{"formula": "PbZnSe2", "sg": "I-42d", "xc": "PET-OMAD-S (machine-learned potential)", "remark": "doubtful: it relaxed to a cell whose proportions differ from the given one's by over 8%", "volume [Å^3/atom]": 26.5}
{"formula": "A15 Mo3Ir", "xc": "MACE-MPA-0 (machine-learned potential)", "volume [Å^3/atom]": 15.2}
{"formula": "Mg2ZnO3", "sg": "Immm", "case": "-0.8% uniaxial strain along [001]", "xc": "GGA-PBEsol", "volume [Å^3/atom]": 9.4}
{"formula": "ordered Mg0.5Zn0.5Pd", "sg": "#65", "xc": "r²SCAN+SOC", "volume [Å^3/atom]": 14.7}
{"formula": "Cu2 Ge1 S1 Te3 Zn1", "sg": "#8", "xc": "GGA-PBEsol", "volume [Å^3/atom]": 24.2}
{"formula": "Ga1 Y3", "sg": "#221", "xc": "r²SCAN", "volume [Å^3/atom]": 26.5}
{"formula": "Br3 Cl1 H3 I2 La3", "sg": "#8", "xc": "r²SCAN+D3(BJ)", "volume [Å^3/atom]": 27.2}
{"formula": "Zr2As", "sg": "I4/mmm", "case": "at 8 GPa", "xc": "GGA-PBEsol", "volume [Å^3/atom]": 18.1}
{"formula": "Ba2 Cr1 O6 Sb1", "sg": "#225", "xc": "PET-OMat-S (machine-learned potential)", "volume [Å^3/atom]": 13.7}
{"formula": "Fe1 Ge3 La1", "sg": "#107", "case": "(001) biaxial strain, ε = -2.25%", "measured": "unstrained Fe1 Ge3 La1 (I4mm): volume = 19.01 Å³/atom (295 K, diffraction)", "xc": "r²SCAN", "volume [Å^3/atom]": 18.2}
{"formula": "RhF3", "sg": "R-3c", "measured": "volume = 11.64 Å³/atom (diffraction)", "xc": "PET-OMAD-S (machine-learned potential)", "volume [Å^3/atom]": 11.7}
{"formula": "Po1 Se2", "sg": "#12", "xc": "r²SCAN+D3(BJ)", "volume [Å^3/atom]": 29.3}
{"formula": "Ge1 La2 Zn3", "sg": "#25", "xc": "AM05", "volume [Å^3/atom]": 22.6}
{"formula": "ordered Sn0.5Ge0.25Si0.25", "sg": "#115", "case": "(001) biaxial strain, ε = -0.5%", "xc": "PET-OMAD-S (machine-learned potential)", "volume [Å^3/atom]": 27.6}
{"formula": "Al1 Cu1 W1", "sg": "#151", "xc": "r²SCAN", "volume [Å^3/atom]": 14.2}
{"formula": "Cu1 Mo1 Rh1 W1", "sg": "#47", "xc": "MACE-MPA-0 (machine-learned potential)", "volume [Å^3/atom]": 14.4}
{"formula": "Al6 As1 P5", "sg": "#25", "xc": "DFT-LDA", "volume [Å^3/atom]": 20.5}
{"formula": "Al5 As3 N2", "sg": "#160", "case": "pressure: 3 GPa", "xc": "HSE", "volume [Å^3/atom]": 16.9}
{"formula": "Ge1 Li2", "sg": "#63", "xc": "HSE", "volume [Å^3/atom]": 15.4}
{"formula": "Xe", "sg": "#194", "case": "pressure: 1.5 GPa", "xc": "sX-LDA", "volume [Å^3/atom]": 44.3}
{"formula": "Ge2 Ta1", "sg": "#180", "case": "pressure: 5 GPa", "measured": "Ge2 Ta1 (P6222) at ambient pressure: volume = 15.79 Å³/atom (diffraction)", "xc": "HSE", "volume [Å^3/atom]": 15.5}
{"formula": "Rh1 Te1 Y1", "sg": "#216", "xc": "PET-MAD-S 1.6 (machine-learned potential)", "volume [Å^3/atom]": 23.0}
{"formula": "C1 Ge2 Pb5", "sg": "#25", "xc": "GGA-PBEsol", "volume [Å^3/atom]": 26.5}
{"formula": "Au1 Sn1", "sg": "#139", "measured": "Au1 Sn1 (P63/mmc): volume = 22.35 Å³/atom (diffraction)", "xc": "PET-MAD-S 1.6 (machine-learned potential)", "volume [Å^3/atom]": 23.5}